DFT results

We ran r2SCAN on Ba2Mg6CuZn (space group No. 225) and found that its ΔE_f is -0.04 eV per atom.
When Y2Ni3PtAs4 (space group No. 115) is calculated with r2SCAN, the ΔE_f is -0.85 eV per atom.
When TiFePtZn (space group No. 216) is calculated with r2SCAN, the ΔE_f is -0.49 eV per atom.
When ErPdGe (space group Imm2) is calculated with r2SCAN, the ΔE_f is -1.06 eV per atom.
When C17H13NO3 (space group No. 2) is calculated with r2SCAN+rVV10, the ΔE_f is -0.14 eV per atom.
We ran r2SCAN on TiNbP2 (space group No. 164) and found that its ΔE_f is -1.11 eV per atom.
We ran r2SCAN on CsCl-type GdRh and found that its ΔE_f is -0.78 eV per atom. In experiments on it, the formation enthalpy is -140 kJ/mol (give or take 0.022, by direct synthesis calorimetry).
When CsCoScCl6 (space group No. 5) is calculated with r2SCAN+U+rVV10, the ΔE_f is -1.95 eV per atom.
When WRh5Ir4 (space group No. 1) is calculated with r2SCAN, the ΔE_f is -0.12 eV per atom.
We ran r2SCAN+rVV10 on SnSeS (space group No. 12) and found that its ΔE_f is -0.47 eV per atom.
When ScNiGa (space group No. 12) is calculated with r2SCAN, the ΔE_f is -0.63 eV per atom.
We ran r2SCAN+U+rVV10 on TlCuCrCl6 (space group No. 5) and found that its ΔE_f is -1.10 eV per atom.
We ran r2SCAN on SrPtAl (space group No. 129) and found that its ΔE_f is -0.95 eV per atom.
We ran r2SCAN on Sr2Ca3Pd4 (space group P21/c) and found that its ΔE_f is -0.63 eV per atom.
When YIr3Si2 (space group No. 191) is calculated with r2SCAN, the ΔE_f is -1.01 eV per atom.
We ran r2SCAN on Sr3Au4Zn2Al2 (space group No. 164) and found that its ΔE_f is -0.58 eV per atom.
We ran r2SCAN on Sc6RhIn2 (space group No. 189) and found that its ΔE_f is -0.55 eV per atom.
When ScPaS3 (space group Cmcm) is calculated with r2SCAN, the ΔE_f is -2.06 eV per atom.
We ran r2SCAN on Sr2Au2Ga (space group C2/m) and found that its ΔE_f is -0.72 eV per atom.
We ran r2SCAN+rVV10 on BaYbPBr (space group No. 160) and found that its ΔE_f is -1.78 eV per atom.
When TlBaMnBr5 (space group No. 15) is calculated with r2SCAN+U+rVV10, the ΔE_f is -1.55 eV per atom.
When Sc2SnGe (space group P21/m) is calculated with r2SCAN, the ΔE_f is -0.75 eV per atom.
We ran r2SCAN on Gd2OsB6 (space group No. 55) and found that its ΔE_f is -0.64 eV per atom.
When SrAuBi (space group P-6m2) is calculated with r2SCAN+rVV10, the ΔE_f is -0.78 eV per atom.
When TiAlGe (space group Cmcm) is calculated with r2SCAN, the ΔE_f is -0.45 eV per atom.
When SnN2F4 (space group No. 2) is calculated with r2SCAN+rVV10, the ΔE_f is -1.85 eV per atom.
When LiCrF4 (space group No. 14) is calculated with r2SCAN+U, the ΔE_f is -3.10 eV per atom.
When BaSrPt2Ga2 (space group No. 164) is calculated with r2SCAN, the ΔE_f is -0.87 eV per atom.
When Li3MnTaO6 (space group No. 5) is calculated with r2SCAN+U, the ΔE_f is -2.52 eV per atom.
We ran r2SCAN+rVV10 on C16H12O2S2 (space group No. 14) and found that its ΔE_f is -0.08 eV per atom.
When RbCeHgSe3 (space group Cmcm) is calculated with r2SCAN+rVV10, the ΔE_f is -1.44 eV per atom.
When (NH4)2TiP4O13 (space group No. 2) is calculated with r2SCAN+rVV10, the ΔE_f is -1.83 eV per atom.